Calculations on NaSc₂AuO₄ (space group C2/m) (-2.4% uniaxial strain along [100]) with DFT (PBE) yield a computed band-gap energy of 2.44 eV.
With DFT-LDA, we obtain for Sb₄SeTe₅ (space group R3̄m) (-0.75% biaxial strain in the (001) plane) a V/N of 30.2 Å³/atom.
As measured, unstrained Li (P63/mmc) has a volume of 21.34 Å³/atom (78 K, diffraction). Calculations on hexagonal close-packed Li (+1% uniaxial strain along [11-20]) with DFT (PBE) yield a V/N of 20.1 Å³/atom.
Calculations on AgAsS₂ (space group R3̄m) with MACE-MPA-0 (machine-learned potential) yield a bulk modulus K of 69 GPa.